First-principles data

Zr2PtSi2Ge (space group Pmn21), (100) surface, 4.0 Å film | HSEsol (remark: doubtful: it includes the strain energy of another functional's geometry) | surface energy σ 1.74 J m-2
InAlN2 (space group Pna21), (010) surface, 10.0 Å film | PBEsol | calculated VBM–CBM gap 1.29 eV; vs measured: Al0.5In0.5N (alloy, wurtzite, P63mc): optical gap = 2.56 eV (film, sputtered on sapphire, degenerate n-type 10^20-10^21 cm-3, Burstein-Moss shifted)
MnCoPt$_{2}$Ni$_{2}$ (space group P2/m, No. 10) | PBEsol+DMFT | largest screened d-shell local moment in the paramagnetic phase 3.739 Bohr magnetons | maximum instantaneous local moment of a d shell 3.866 Bohr magnetons
AuAg$_{12}$In$_{2}$Sn (space group P4mm, No. 99), Au$_{i}^{×}$ defect, 32-atom cell | vdW-DF | DOS within ~0.4 eV of E$_{F}$ 0.275 states/eV per atom
PbPdO2 (space group Imma) | TM | DOS within ~0.4 eV of E$_{F}$ 0.094 states/eV per atom
TiNi8 (space group I4/mmm), (100) surface, 14.9 Å film | r2SCAN | electron work function 4.56 eV
Cu2SnS3 (space group Cmc21), (110) surface, 11.4 Å film | HSE06 | IP 5.77 eV; vs measured: Cu2SnS3 (Cc): ionisation energy = 5.18 eV (powder, photoemission yield spectroscopy)
B20 PtAl (space group P213), Ni substituting for Pt, 1 in 32 | r2SCAN (remark: doubtful) | DOS within ~0.4 eV of E$_{F}$ 0.192 states/eV per atom
Cu6InO8Cl (space group Fm-3m), neutral H interstitial, 32-atom cell | PBEsol | DOS within ~0.4 eV of E$_{F}$ 0.449 states/eV per atom
Au$_{4}$Ag$_{3}$Sn$_{2}$ (100) (space group C2/m, No. 12), 8.7 Å film | HSE06 | DOS within ~0.2 eV of E$_{F}$ 0.216 states/eV per atom
Cu$_{2}$GeS$_{2}$Se (space group Imm2, No. 44) | PBEsol | Debye temperature (elastic) 323.5 K
CuNiO$_{2}$ (100) (space group C2/m, No. 12), 12.1 Å film | PBEsol | electron work function 4.82 eV
Cu$_{2}$FeAlO$_{4}$ (11-20) (space group P-3m1, No. 164), 5.6 Å film | rigid-ion Morse (force field) | surface energy σ 1.57 J m-2
Sr$_{2}$HfPbO$_{6}$ (space group P2$_{1}$/c, No. 14) | HSE06 | calculated VBM–CBM gap 4.00 eV
WInO$_{4}$ (001) (space group P2$_{1}$/c, No. 14), 10.6 Å film | MS1 (remark: doubtful: it includes the strain energy of another functional's geometry) | surface energy σ 0.40 J m-2
PbHgSn2Se4 (space group Cccm) | WC | DOS within ~0.4 eV of E$_{F}$ 0.250 states/eV per atom
GeSi$_{6}$ (space group I4$_{1}$/amd, No. 141), As$_{Si}$ defect (site 2 of 3), 1.67% As | PBEsol | calculated largest gap near E$_{F}$ 0.333 eV | calculated energy of the lowest unoccupied state relative to the highest occupied state 0.000 eV
W3MoSe2Te6 (space group P-6m2), neutral Te-on-Se antisite, 36-atom cell | HISS+SOC | calculated largest gap near E$_{F}$ 0.509 eV | calculated energy of the lowest unoccupied state relative to the highest occupied state 0.509 eV
TiCoAl (10-10) (space group P6$_{3}$/mmc, No. 194), 3.6 Å film | HSE06 (remark: doubtful: it includes the strain energy of another functional's geometry) | surface energy σ 2.19 J m-2
Co$_{2}$Cu$_{5}$ (100) (space group Immm, No. 71), 4.9 Å film | PBEsol (remark: doubtful) | DOS within ~0.2 eV of E$_{F}$ 0.905 states/eV per atom | spin polarization near E$_{F}$ -61.25 %
NbV$_{4}$Mn$_{5}$ (101) (space group P4/mmm, No. 123), 5.6 Å film | HSEsol | calculated VBM–CBM gap 0.00 eV
MnRuSe$_{2}$ (space group P-4m2, No. 115), sheet, 2 layers | HSE06+D3(BJ) (remark: doubtful) | net spin moment 0.37 μB per atom
GaAl$_{3}$PSb$_{3}$ (11-20) (space group R3m, No. 160), 4.2 Å film | LDA | calculated VBM–CBM gap 1.62 eV
Ti$_{2}$V$_{8}$GeSi$_{5}$ (space group P1, No. 1), Ti$_{V}^{×}$ defect (site 4 of 4), 32-atom cell, from the pure elements | r²SCAN+SOC (remark: doubtful: it includes the strain energy of another functional's geometry) | energy of formation -0.27 eV